Task: estimate the hybrid DFT (HSE06) result for Cs2Pt (P63/mmc).
Answer: theoretical bandgap 2.57 eV

Q: What does hybrid DFT (HSE06) give for LaMn4Se8 (R-3m)?
A: The theoretical bandgap is 0.00 eV.

Q: What does hybrid DFT (HSE06) give for CeCrP2N6 (C2/c)?
A: The theoretical bandgap is 0.57 eV.

Task: estimate the hybrid DFT (HSE06) result for TlBr2Cl (Pnna).
Answer: theoretical bandgap 2.20 eV

Task: estimate the r2SCAN+rVV10 result for C10H10MnN8O6 (P-1).
Answer: theoretical bandgap 2.53 eV

Q: What does hybrid DFT (HSE06) give for Cd3PCl3 (Pnma)?
A: The theoretical bandgap is 2.84 eV.
Experiment gives Cd3PCl3 (phase not stated) an optical gap of 2.7 eV (UV-visible absorption).

Q: What does DFT (r2SCAN) give for Cs2RuF6 (I4/mmm)?
A: The theoretical bandgap is 0.71 eV.

Task: estimate the hybrid DFT (HSE06) result for BaZrP2 (R-3m).
Answer: theoretical bandgap 0.00 eV

Q: What does hybrid DFT (HSE06) give for HfTi5C6 (C2/m)?
A: The theoretical bandgap is 0.00 eV.

Q: What does hybrid DFT (HSE06) give for Mg30SnVO32 (P4/mmm)?
A: The theoretical bandgap is 2.96 eV.

Task: estimate the hybrid DFT (HSE06) result for In2GaI3 (Immm).
Answer: theoretical bandgap 1.51 eV

Q: What does hybrid DFT (HSE06) give for CaTi4O9 (P4/n)?
A: The theoretical bandgap is 4.36 eV.

Q: What does hybrid DFT (HSE06) give for K6BrCl5 (C2/m)?
A: The theoretical bandgap is 6.28 eV.

Q: What does r2SCAN+rVV10 give for C10H10N2O7S2Zn2 (C2/c)?
A: The theoretical bandgap is 2.34 eV.

Task: estimate the hybrid DFT (HSE06) result for AgBiGe2Se6 (C2/c).
Answer: theoretical bandgap 1.11 eV

Q: What does r2SCAN+rVV10 give for Y3Ag3TiSe8 (R-3m)?
A: The theoretical bandgap is 0.71 eV.

Q: What does hybrid DFT (HSE06) give for Cs2TeS4 (C2/m)?
A: The theoretical bandgap is 2.18 eV.

Q: What does DFT (r2SCAN) give for Pt2AuZn4 (Cmmm)?
A: The theoretical bandgap is 0.00 eV.

Task: estimate the hybrid DFT (HSE06) result for AgSbS3 (R-3).
Answer: theoretical bandgap 0.98 eV

Task: estimate the r2SCAN+rVV10 result for TlNpBr6 (R-3).
Answer: theoretical bandgap 0.42 eV

Q: What does r2SCAN+rVV10 give for Ca6PtAs2 (P-62m)?
A: The theoretical bandgap is 0.00 eV.

Task: estimate the hybrid DFT (HSE06) result for Rb3NaCr2Cl9 (P-3m1).
Answer: theoretical bandgap 0.50 eV

Q: What does r2SCAN+rVV10 give for LiNd5Se8 (I-4) (remark: 4f levels left out)?
A: The theoretical bandgap is 1.84 eV.

Q: What does hybrid DFT (HSE06) give for CsAgAu2Se2 (C2/m)?
A: The theoretical bandgap is 2.16 eV.

Task: estimate the r2SCAN+U result for BaCrF4 (I4/mcm).
Answer: theoretical bandgap 3.19 eV

Q: What does hybrid DFT (HSE06) give for La3AuO6 (P2/m)?
A: The theoretical bandgap is 3.38 eV.

Q: What does hybrid DFT (HSE06) give for CeMg2Si2-type BaPd2As2?
A: The theoretical bandgap is 0.00 eV.
In the lab, it shows a band gap of 0 eV (a metal, no gap).

Task: estimate the DFT (r2SCAN) result for Ca3Cu7Si4 (C2/m).
Answer: theoretical bandgap 0.00 eV

Q: What does hybrid DFT (HSE06) give for La5AsP4 (Immm)?
A: The theoretical bandgap is 0.08 eV.

Task: estimate the hybrid DFT (HSE06) result for CsFe2P6O18 (C2/m).
Answer: theoretical bandgap 0.00 eV

Q: What does hybrid DFT (HSE06) give for Na2SmAcTe4 (P2/m) (remark: 4f levels left out)?
A: The theoretical bandgap is 2.01 eV.

Q: What does r2SCAN+U give for LiCuPdF6 (Pc)?
A: The theoretical bandgap is 1.30 eV.